DFT results

| compound | space group | case | method | result | measured |
|---|---|---|---|---|---|
| rhombohedral Fe2CO | R-3m | in the ferromagnetic phase | LDA | unit cell dimension a 2.855 Å; lattice parameter c 13.96 Å; density 7.060 g/cm3; average distance from each atom to its closest neighbor 1.966 Å | - |
| orthorhombic hafnium titanium silicide (HfTi2Si3) | Cmmm | - | GGA-PBEsol | unit cell dimension a 3.694 Å; b-axis length 4.317 Å; lattice parameter c 11.38 Å; density 6.564 g/cm3; average distance from each atom to its closest neighbor 2.623 Å | - |
| orthorhombic Fe-Co-Pd-Ni compound Fe3CoPd4Ni4 | Pmm2 | (001) in-plane biaxial strain of +0.8% | GGA-PBEsol | unit cell dimension a 3.652 Å; b-axis length 3.661 Å; lattice parameter c 11.00 Å; density 10.02 g/cm3; average distance from each atom to its closest neighbor 2.553 Å; smallest first-neighbour distance of cobalt 2.546 Å | - |
| trigonal HfVGeO6 | P3m1 | at a pressure of 10 GPa | LDA | unit cell dimension a 3.381 Å; lattice parameter c 8.132 Å; density 8.208 g/cm3; average distance from each atom to its closest neighbor 1.981 Å; Ge-site bond length averaged over the 8 nearest neighbours 2.030 Å | - |
| hexagonal ordered W0.75Mo0.25S2 | P-6m2 | (0001) in-plane biaxial strain of -1.5% | PBE+D3(BJ) | unit cell dimension a 3.105 Å; lattice parameter c 24.35 Å; density 7.383 g/cm3; average distance from each atom to its closest neighbor 2.396 Å; smallest first-neighbour distance of molybdenum 2.390 Å; distance from molybdenum to the furthest atom in its first coordination sphere 2.390 Å | - |
| monoclinic AlGaNSb | Pc | - | GGA-PBE | unit cell dimension a 6.573 Å; b-axis length 7.901 Å; lattice parameter c 5.751 Å; density 5.170 g/cm3; average distance from each atom to its closest neighbor 2.119 Å; β (conventional cell) 90.81 ° | - |
| hexagonal zinc(II) sulfide (ZnS) | P63mc | - | GGA-PBEsol | unit cell dimension a 3.786 Å; lattice parameter c 43.30 Å; density 4.214 g/cm3; average distance from each atom to its closest neighbor 2.319 Å; smallest first-neighbour distance of sulfur 2.318 Å; distance from sulfur to the furthest atom in its first coordination sphere 2.323 Å | ZnS (α (hexagonal), P63mc): density = 4.09 g/cm³ (theoretical density) |
| tetragonal MoGeSi | I4mm | (001) in-plane biaxial strain of +0.8% | GGA-PBEsol | unit cell dimension a 3.272 Å; lattice parameter c 7.982 Å; density 7.644 g/cm3; average distance from each atom to its closest neighbor 2.616 Å; smallest first-neighbour distance of germanium 2.605 Å; distance from germanium to the furthest atom in its first coordination sphere 2.697 Å | - |
| orthorhombic hafnium niobium titanium silicide (HfNbTi2Si4) | Pmmm | - | GGA-PBEsol | unit cell dimension a 3.625 Å; b-axis length 4.420 Å; lattice parameter c 7.588 Å; density 6.549 g/cm3; average distance from each atom to its closest neighbor 2.611 Å; smallest first-neighbour distance of hafnium 2.676 Å | - |
| trigonal yttrium aluminum nitride (YAl5N6) | P3m1 | (11-20) in-plane biaxial strain of +1.5% | GGA-PBE | unit cell dimension a 3.251 Å; lattice parameter c 15.97 Å; density 3.539 g/cm3; average distance from each atom to its closest neighbor 1.950 Å; smallest first-neighbour distance of yttrium 2.129 Å; distance from yttrium to the furthest atom in its first coordination sphere 2.386 Å | - |
| Sb | Pm-3m | - | GGA-PBEsol | unit cell dimension a 3.063 Å; density 7.035 g/cm3; average distance from each atom to its closest neighbor 3.063 Å; minimum Sb–neighbor distance d_min 3.063 Å | a = 3.16 Å (diffraction); Sb (grey, R-3m): density = 6.69 g/cm³ |
| orthorhombic Pt5NiGe3Si | Amm2 | under uniaxial strain of -3% in the [100] direction | GGA-PBEsol | unit cell dimension a 7.144 Å; b-axis length 3.515 Å; lattice parameter c 12.10 Å; density 13.99 g/cm3; average distance from each atom to its closest neighbor 2.447 Å; smallest first-neighbour distance of germanium 2.445 Å | - |